Simulation summary

| crystal | symmetry | case | functional | remark | result | measured |
|---|---|---|---|---|---|---|
| Rh2NiAl4 | R-3m | - | r2SCAN | - | bulk modulus 166 GPa | - |
| Ta4TiFe | C2/m | - | PBEsol | - | volume 16.0 Å³ per atom | - |
| MgAu2Zn6 | C2/m | - | SevenNet-0 (machine-learned potential) | without LO-TO splitting | highest zone-center phonon frequency 207 cm⁻¹ | - |
| Ti3Ru5Al4 | Pmm2 | - | r2SCAN | - | density of states within about 0.4 eV of the Fermi level 0.448 states/eV per atom | - |
| Mo3AsP2 | R32 | R32 order with 42% unlike pairs | LAK | doubtful: it includes the strain energy of another functional's geometry | energy relative to the R32 order with 67% unlike pairs -10.36 meV/atom | - |
| lonsdaleite-type Sn | - | - | PBEsol | - | bulk modulus 42 GPa | Sn (I41/amd): bulk modulus 52 GPa (polycrystal, annealed, commercial purity) |
| C26H10F4S4 | P21/c | at 1 GPa | rVV10 | doubtful | hole mass (harmonic mean over directions) 4.167 m_e | - |
| C22H32S4 | P-1 | - | r²SCAN+D3(BJ) | - | volume 8.8 Å³ per atom | volume 9.39 Å³/atom (293 K, diffraction) |
| NaLiScSbS4 | P2/m | - | r2SCAN | - | mean electron effective mass 0.82 electron masses | - |
| TiW2O8 | P-3m1 | - | N12 | doubtful | hole mass (harmonic mean over directions) 4.069 m_e | - |
| Ag3AuCd2Ge2S4Se4 | C2 | - | LMBJ | - | calculated band gap 1.37 eV | - |
| TaCo2 | Fd-3m | -0.75% biaxial strain in the (001) plane | HSE06 | - | calculated band gap 0.00 eV | - |
| Pb3CdBi | P21/m | - | SevenNet-l3i5 (machine-learned potential) | doubtful: it relaxed to a cell whose proportions differ from the given one's by over 8% | formation energy 0.02 eV per atom | - |
| V2MoAl | P42/mmc | - | PBEsol | - | volume 14.0 Å³ per atom | - |
| LaMnSiN | P4/nmm | -3.6% uniaxial strain along [001] | LDA | - | energy relative to the unstrained cell 15.61 meV/atom; uniaxial stress, positive in tension -9.289 GPa | - |
| rhombohedral CoLa2MnO6 | - | - | r2SCAN | doubtful: the run may have ended in a false, metastable or unconverged electronic or spin state | density of states within about 0.2 eV of the Fermi level 0.442 states/eV per atom; spin polarisation near the Fermi level -100 % | - |
| C6H2F4O2 | P21/c | +3% biaxial strain in the (010) plane | PET-MAD-S 1.6+D3(BJ) (machine-learned potential) | - | volume 10.8 Å³ per atom | - |
| TiIr2Al5 | I4/mmm | - | HSE12 | - | density of states within about 0.2 eV of the Fermi level 0.300 states/eV per atom | - |
| Cu3PtZn | C2/c | - | PBEsol | - | bulk modulus 178 GPa | - |
| A-type Nd2O3 | - | - | PBEsol+SOC | - | net magnetic moment 1.18 μB per atom | - |
| PtCoGeSi | Pm | - | SevenNet-0 (machine-learned potential) | - | volume 14.1 Å³ per atom | - |
| Ba5Se4Te | I4/m | - | PET-OMAD-S+D3(BJ) (machine-learned potential) | - | formation energy -1.98 eV per atom | - |
| KFeSe3 | R-3m | - | PBEsol+DMFT | - | largest lasting moment of a d shell in the paramagnet 0.767 μB; largest instantaneous moment of a d shell 1.903 μB | - |
| BaLaAlO4 | I4mm | - | ωB97X | - | calculated smallest direct gap 9.386 eV | - |
| PbAt2 | R-3m | - | LDA | - | formation energy -0.67 eV per atom | - |
| Ta6IrRh | Pm-3 | on the lattice of Mo6IrRh | r²SCAN+SOC | - | density of states within about 0.2 eV of the Fermi level 0.439 states/eV per atom | - |
| Cu4UO5 | I4/m | - | SevenNet-0+D3(BJ) (machine-learned potential) | without LO-TO splitting | highest zone-center phonon frequency 641 cm⁻¹ | - |
| Sr3Ta2TiO9 | P-3m1 | - | PBEsol+D3(BJ)-ATM | - | bulk modulus 196 GPa | - |
| PdPt2NiGe2 | P3m1 | at 4.5 GPa | LDA | - | volume 14.2 Å³ per atom | - |
| In3Al2AsSb4 | C2 | - | PBEsol | doubtful: the gap is so narrow that the bands may be inverted | mean electron effective mass 0.03 electron masses | - |
| Os3O6Br5Cl | Fmm2 | +1% uniaxial strain along [100] | rev-vdW-DF2 | - | density of states within about 0.4 eV of the Fermi level 0.687 states/eV per atom; energy relative to the unstrained cell 0.712 meV/atom; uniaxial stress, positive in tension 1.172 GPa | - |
| Kr | Fm-3m | at 1.5 GPa | PBEsol+D3 | - | hole mass (harmonic mean over directions) 1.288 m_e | - |